First-principles data

Ga<sub>2</sub>AlN<sub>3</sub> (P3m1), substitutional As impurity at the N site (site 3 of 6), 1/18 substitution by HSE06@PBE → calculated largest energy gap near the Fermi level 2.585 eV, calculated HOMO-LUMO gap 2.585 eV [measured: Ga2AlN3 (alloy, P63mc): band gap 4.09 eV (film, photoluminescence peak)]